Simulation summary

compound & space group & case & theory & result & experiment \\
\hline
VZr$_2$SrN$_5$ & I4/mcm, #140 & - & r²SCAN & ρ 5.93 g cm⁻³; ΔE vs. competing phases 118 meV per atom; E$_{coh}$ per atom 6.06 eV atom⁻¹; density of states at the Fermi energy 0.10 per eV per atom & - \\
DyFeO3 & Pnma & - & r²SCAN & E$_f$ -2.8 eV atom⁻¹ & formation enthalpy = -1370 kJ/mol (298.15 K, solid-state electrochemical cells and DSC) \\
InGeO & P42/mcm & - & r²SCAN & volume per atom 20 Å³/atom & - \\
AlNbTi$_4$ & Pmma, #51 & - & r²SCAN & calculated E$_{gap}$ 0.0 eV & - \\
MgSc2O4 & Pbam & - & r²SCAN & volume per atom 11 Å³/atom & - \\
CoFeMn(110) & Cmcm, #63 & - & r²SCAN & surface formation energy 2.3 J/m2 & - \\
Sr2Cu3Co2N3 & P42/mmc & - & r²SCAN & net magnetization 0.4 μB per atom & - \\
NbZr$_2$MgO$_3$N$_3$(11$\bar{2}$6) & R3, #146 & - & r²SCAN & surface formation energy 1.7 J/m2 & - \\
MnRbAs & P4/nmm, #129 & - & HSE & calculated minimum direct band gap 1.71 eV & - \\
Cd$_{19}$Hg$_{20}$Au$_8$Pd$_{14}$S$_{14}$ & P$\bar{4}$m2, #115 & - & r²SCAN+rVV10 & E$_f$ -0.4 eV atom⁻¹ & - \\
CdRh$_4$Fe$_3$ & Im$\bar{3}$m, #229 & - & r²SCAN & bulk modulus B$_0$ 198 GPa & - \\
Ni2RhIn & F-43m & (311) surface & r²SCAN & surface formation energy 1.8 J/m2 & - \\